Computed values

Within GGA-PBEsol, rhombohedral N₂SiZn (R3m, #160) (P = 3 GPa) is found to have a volume per atom of 10 Å3/atom.
Within rVV10, HfMoSe3Te (P3m1) is found to have a volume per atom of 25 Å3/atom.
triclinic Sb₂Se₅Si₂Te (P1, #1) (P = 3 GPa) was studied in rVV10, where its volume per atom equals 26 Å3/atom.
Within r2SCAN meta-GGA, cubic FeMn₂Sn (F4̄3m, #216) is found to have a volume per atom of 15 Å3/atom.
Within r2SCAN+D3(BJ)-ATM, BaPt2Au3 (Cmmm) is found to have a volume per atom of 21 Å3/atom.
orthorhombic AgAu₅ (Cmmm, #65) (uniaxially strained by -1% along [010]) was studied in HSE06 hybrid DFT, where its volume per atom equals 18 Å3/atom.
Within MACE-MPA-0+D3(BJ) (machine-learned potential), rhombohedral AlSSi (R3̄m, #166) (-0.75% isotropic strain within the (0001) plane) is found to have a volume per atom of 20 Å3/atom.
cubic CoCr₂ (Fd3̄m, #227) (-1% isotropic strain within the (111) plane) was studied in PET-MAD-S 1.6 (machine-learned potential), where its volume per atom equals 11 Å3/atom.
tetragonal AgIrTi₂ (P4/mmm, #123) was studied in r2SCAN meta-GGA, where its volume per atom equals 16 Å3/atom.
Within GGA-PBEsol, monoclinic CaCu₂Sn₂ (C2/m, #12) is found to have a volume per atom of 21 Å3/atom.
Within r2SCAN+D3(BJ), monoclinic O₂S (P2₁, #4) (remark: doubtful: two programs disagree under rVV10) is found to have a volume per atom of 18 Å3/atom. Experiment gives O2S (Aea2) a volume of 18.45 Å³/atom (143 K, diffraction).
RbClF6 (R-3m) was studied in TM, where its volume per atom equals 15 Å3/atom.
tetragonal AlB₄N₅ (I4̄m2, #119) (-0.75% isotropic strain within the (001) plane) was studied in GGA-PBEsol, where its volume per atom equals 7 Å3/atom.
La2Pt2Al (Immm) was studied in GGA-PBEsol, where its volume per atom equals 22 Å3/atom.
triclinic AgCdCuS₃SeSn (P1, #1) was studied in PET-MAD-S 1.6 (machine-learned potential), where its volume per atom equals 24 Å3/atom.
orthorhombic BeS₃Zn₂ (Imm2, #44) was studied in DFT-LDA, where its volume per atom equals 17 Å3/atom.